With r²SCAN, we obtain for Ta2WRu9 [P4/mmm] a lattice parameter a of 3.857 angstrom and a c-axis length of 11.59 angstrom.
Calculations on a neutral vacant Ag site (VAg) in Sn<sub>2</sub>Cu<sub>2</sub>Au<sub>3</sub>Ag [Pm] (cell size N<sub>atoms</sub> = 32) with HSE06 yield a DOS within ~0.4 eV of E<sub>F</sub> of 0.289 states/eV per atom.
With PBEsol, we obtain for δ-Pd2Al3 [P-3m1] a DOS within ~0.4 eV of E<sub>F</sub> of 0.243 states/eV per atom.
With r²SCAN, we obtain for the (10-10) surface of Hf2AlC MAX phase [P63/mmc] (5.6 Å film) a work function φ of 4.31 eV.
Calculations on MnP-type WP(110) [Pnma] (7.0 Å thick film) with PET-OMat-S (machine-learned potential) yield a surface formation energy of 2.14 J m-2.
With r²SCAN, we obtain for BaAs<sub>2</sub>Te<sub>2</sub>Se<sub>6</sub>(110) [P-1] (13.0 Å thick film) a valence band maximum below the vacuum level of 5.00 eV.
Calculations on Al<sub>4</sub>NiPt<sub>2</sub>(10-10) [R-3m] (4.8 Å thick film) with HISS yield a work function φ of 4.48 eV.
In the lab, W (Pm-3n) shows a volume of 16.42 Å³/atom (diffraction). Calculations on W [Pm-3n] with r²SCAN yield a volume of 16.2 Å³ per atom.
With r²SCAN, we obtain for Mo<sub>2</sub>W<sub>3</sub>Nb(110) [P4/mmm] (8.9 Å thick film) a calculated bandgap of 0.00 eV.
Calculations on MnBa<sub>3</sub>N<sub>3</sub>(0001) [P6<sub>3</sub>/m] (5.4 Å thick film) with optPBE-vdW (remark: doubtful: it includes the strain energy of another functional's geometry) yield a surface formation energy of 0.52 J m-2.
With PBEsol, we obtain for the (10-10) surface of Sc2FeCo3 [P63/mmc] (4.2 Å film) a total magnetic moment per atom of 0.87 μB/atom.
Calculations on GaGe<sub>2</sub>Bi(110) [I-42d] (4.2 Å thick film) with HSEsol yield a calculated bandgap of 0.00 eV.
As measured, undoped Al2S3 (wurtzite) has a band gap of 4.1 eV (298 K). With DD-RSH-CAM, we obtain for a neutral vacant Al site (VAl) (6-fold site) in Al<sub>2</sub>S<sub>3</sub> [C2/m] (cell size N<sub>atoms</sub> = 60) a calculated widest gap in the density of states around E<sub>F</sub> of 1.859 eV, a total spin magnetic moment of the cell of 3 μ_B and a largest atomic spin magnetic moment of 0.457 μ_B.
Calculations on TiRb<sub>2</sub>Br<sub>2</sub>Cl<sub>4</sub> [I4/mmm] with HSE06 yield a VRH shear modulus G of 5.71 GPa, an aggregate Young's modulus Y (VRH) of 14.59 GPa, a mixing enthalpy with respect to Fm-3m Rb<sub>2</sub>TiBr<sub>6</sub> and Fm-3m Rb<sub>2</sub>TiCl<sub>6</sub> of 1.819 meV per atom, a ν<sub>VRH</sub> of 0.279, a longitudinal sound speed in the polycrystalline material of 2.442 km s⁻¹ and a shear sound speed (polycrystalline) of 1.352 km s⁻¹.
Calculations on a neutral vacant Si site (VSi) in Sn<sub>2</sub>Ge<sub>5</sub>Si [Cm] (32-site supercell, all Δμ = 0 relative to the elemental phases) with HSE06 (remark: doubtful: it includes the strain energy of another functional's geometry) yield a formation energy of 1.89 eV.
With rMS-RPBEl, we obtain for the (110) surface of ScIrGa2 [Cmcm] (3.8 Å film) a work function φ of 3.63 eV.
Calculations on a neutral vacant O site (VO) (site 2 of 3) in InLa<sub>3</sub>O<sub>3</sub> [C2/m] (28-site supercell, all Δμ = 0 relative to the elemental phases) with optPBE-vdW (remark: doubtful: it includes the strain energy of another functional's geometry) yield a formation energy of 6.28 eV.
Calculations on ordered CdS0.2Se0.2Te0.6(11-20) [R3m] (4.4 Å thin film) with r²SCAN yield an E<sub>vac</sub> − E<sub>CBM</sub> of 3.43 eV.
Calculations on the (001) surface of Pt2AuAg8 [C2/m] (12.2 Å film) with EAM (force field) yield a surface formation energy of 1.72 J m-2.
Calculations on GaLa<sub>2</sub>Te(11-20) [R-3m] (8.6 Å thick film) with r²SCAN yield a work function φ of 2.49 eV.
With r²SCAN, we obtain for Ag<sub>2</sub>H<sub>2</sub>F<sub>5</sub>(100) [Immm] (7.1 Å thick film) an E<sub>vac</sub> − E<sub>CBM</sub> of 6.73 eV.
With rSCAN, we obtain for an Al-for-Si substitution (AlSi) in Ir<sub>4</sub>BaSi<sub>4</sub> [I4/m] (1 out of 12) a DOS within ~0.4 eV of E<sub>F</sub> of 0.265 states/eV per atom.
With PBEsol, we obtain for Zn<sub>4</sub>Pt<sub>5</sub>Sc(110) [P4/mmm] (8.2 Å thick film) a work function φ of 4.52 eV.
Calculations on MoZrHf(100) [I4mm] (5.0 Å thick film) with r2SCAN+SOC yield a work function φ of 3.44 eV.
With HSE06, we obtain for Zn<sub>2</sub>Sr<sub>3</sub>Ba(110) [C2/m] (8.6 Å thick film) a calculated bandgap of 0.00 eV.
With LDA, we obtain for Zn<sub>4</sub>CdS<sub>3</sub>Te<sub>2</sub> [Imm2] a m<sub>e</sub>* of 0.11 m0.
With PBEsol, we obtain for RhRb<sub>2</sub>Cs<sub>2</sub>O<sub>4</sub> [Cm] a total magnetic moment per atom of 0.33 μB/atom.
Calculations on a neutral vacant P site (VP) (next to 1 Al and 3 In) in Al<sub>2</sub>In<sub>2</sub>N<sub>3</sub>P [Pm] (cell size N<sub>atoms</sub> = 32) with r2SCAN+SOC yield a calculated widest gap in the density of states around E<sub>F</sub> of 0.449 eV and a calculated gap between the highest occupied and lowest unoccupied levels of 0.000 eV.
With PBEsol, we obtain for LaBiIn2O6 [Pmn21] a calculated bandgap of 2.78 eV.
With r2SCAN+rVV10, we obtain for the (10-10) surface of MgYNi2Si2 [P-3m1] (7.0 Å film) (remark: doubtful: it includes the strain energy of another functional's geometry) a surface formation energy of 2.25 J m-2.
Calculations on Ag<sub>3</sub>Hf(100) [P4/nmm] (9.6 Å thick film) with r2SCAN+rVV10+SOC (remark: doubtful: it includes the strain energy of another functional's geometry) yield a surface formation energy of 1.73 J m-2.
Calculations on Cd<sub>3</sub>MgTeSe<sub>3</sub> [R3m] with r²SCAN yield a volume of 29.8 Å³ per atom.